{"compound": "(0 1 0) YAl3N4 surface", "space_group": "Cm", "method": "r2SCAN", "VBM depth below vacuum [eV]": 4.21}
{"compound": "filled skutterudite CeRu4Sb12", "method": "r2SCAN+DMFT at 600 K with a fixed double counting and no 4f levels on trivalent Ce", "percentage of magnetic-ion-derived states at the poorer edge of the DMFT gap Eg, reported as 0 if Eg is zero or set by a wide band [%]": 0.00}
{"compound": "D03 TaW3", "method": "r2SCAN", "cell volume per atom [Å³ per atom]": 16.3}
{"compound": "(1 0 0) half-Heusler NbRuSb surface", "space_group": "F-43m", "method": "r2SCAN", "surface formation energy [J m-2]": 2.20}
{"compound": "(1 0 0) rock-salt InP surface", "space_group": "Fm-3m", "measured": "InP (F-43m): work function 4.65 eV ((100) face, cleaned and annealed surface, UV photoemission)", "method": "r2SCAN", "electron work function [eV]": 4.71}
{"compound": "Ho2V2O7 pyrochlore", "method": "r2SCAN", "remark": "4f moments left out", "largest site-resolved magnetic moment [Bohr magnetons]": 0.83, "magnetization [T]": 0.19, "energy by which FM order is favored over the best competing order [meV per magnetic atom]": 10}
{"compound": "ZnGeN2", "space_group": "I-42d", "method": "derived from DFT (r2SCAN)", "band gap of the r2SCAN starting point for G0W0 [eV]": 2.00}
{"compound": "rock-salt BaTe", "measured": "volume 42.62 Å³/atom (diffraction)", "method": "r2SCAN+rVV10", "cell volume per atom [Å³ per atom]": 43.2}
{"compound": "YNiP2", "space_group": "Pnma", "system": "NSP calculation", "method": "r2SCAN", "cell volume per atom [Å³ per atom]": 16.5}
{"compound": "Be2TeSe", "space_group": "P-4m2", "method": "GW (G0W0 from HSE06)", "calculated electronic band gap [eV]": 3.38}
{"compound": "Cu4ZnAl", "space_group": "C2/m", "method": "r2SCAN", "calculated electronic band gap [eV]": 0.00}
{"compound": "NiCrO4", "space_group": "Cmcm", "method": "r2SCAN", "K0 [GPa]": 88}
{"compound": "Na4PbO4", "space_group": "P-1", "method": "r2SCAN", "magnetization M [μ_B/atom]": 0.00}
{"compound": "Li3Ca2Ni3N3", "space_group": "P-62m", "method": "r2SCAN", "cell volume per atom [Å³ per atom]": 14.6}
{"compound": "TlSe-type InGaSe2", "method": "r2SCAN+rVV10", "magnetization M [μ_B/atom]": 0.00}
{"compound": "PtS", "space_group": "P42/mmc", "measured": "optical gap 0.8 eV (298 K), optical gap 0.8 eV (tetragonal, B17, polycrystal)", "method": "HSE06", "calculated Eg^dir [eV]": 1.76, "calculated Eg^SOC [eV]": 1.48}
{"compound": "Er2O2S", "space_group": "P-3m1", "method": "HSE06, without spin-orbit coupling", "remark": "4f levels left out", "calculated bandgap of the PV cell absorber [eV]": 4.13}
{"compound": "ZnIn2O4", "space_group": "Imma", "method": "r2SCAN", "G-modulus [GPa]": 50.2, "E-modulus [GPa]": 137}
{"compound": "(1 1 -1) Pt2V8O15 surface", "space_group": "C2/c", "method": "r2SCAN", "remark": "perhaps lowered by a distortion", "surface formation energy [J m-2]": 0.92}
{"compound": "Mn5SiB2", "space_group": "I4/mcm", "system": "(102) surface", "method": "r2SCAN", "electron work function [eV]": 4.37}
{"compound": "wurtzite GaN", "system": "light: 405, lifetime: 1, gap: G0W0, bands: semilocal", "method": "a photovoltaic cell's simulation (drift-diffusion, with G0W0's gap and AMSET on r2SCAN's bands)", "monochromatic cell efficiency η at 405 nm [%]": 0.00}
{"compound": "MnGe", "space_group": "P213", "method": "PBEsol+DMFT at 600 K with a fixed double counting", "percentage of magnetic-ion-derived states at the poorer edge of the DMFT gap Eg, reported as 0 if Eg is zero or set by a wide band [%]": 0.00, "average long-lived magnetic moment of the Mn atoms from DMFT [Bohr magnetons]": 2.17}
{"compound": "YScO3", "space_group": "Ibca", "method": "HSE06", "calculated Eg^dir [eV]": 5.64}
{"compound": "CoSn2", "space_group": "I4/mcm", "method": "r2SCAN", "largest site-resolved magnetic moment [Bohr magnetons]": 0.59, "magnetization [T]": 0.00, "unsigned degree of spin polarisation at EF [%]": 0.00, "energy by which FM order is favored over the best competing order [meV per magnetic atom]": -18}